Simulation summary

crystal & symmetry & case & functional & remark & result & expt. \\
\hline
KHf2S4 & P21/m & - & GGA-PBEsol & - & magnetization M 0.00 μB/atom & - \\
LiMg9Zr10N20 & I-4 & - & r2SCAN meta-GGA & - & G 129 GPa; modulus of elasticity in tension 316 GPa & - \\
LiMoO2 & Fd-3m & - & r2SCAN+U & - & bulk modulus K 104 GPa & - \\
(VO)2(SO4)2·H2O & P-1 & - & r2SCAN+U+rVV10 & - & formation enthalpy -1.73 eV/atom & - \\
V3Ni10Zn & C2/m & (001) face & RPBE & on (001), next to Ni & DFT-RPBE CO2 dissociation barrier starting from the gas-phase molecule 1.02 eV; CO2 dissociation TS energy (RPBE) 1.02 eV & - \\
tellurium (Te) & R-3m & - & r2SCAN+D4 & - & cell volume per atom 31.9 Å^3/atom & Te (P3221): volume = 33.77 Å³/atom (diffraction) \\
HgAl2SnS6 & P-4 & (001) face & r2SCAN+rVV10 & - & surface energy γ 0.13 J/m2 & - \\
Cs2HgSiTe4 & C2 & - & r2SCAN+rVV10 & - & bulk modulus K 13 GPa & - \\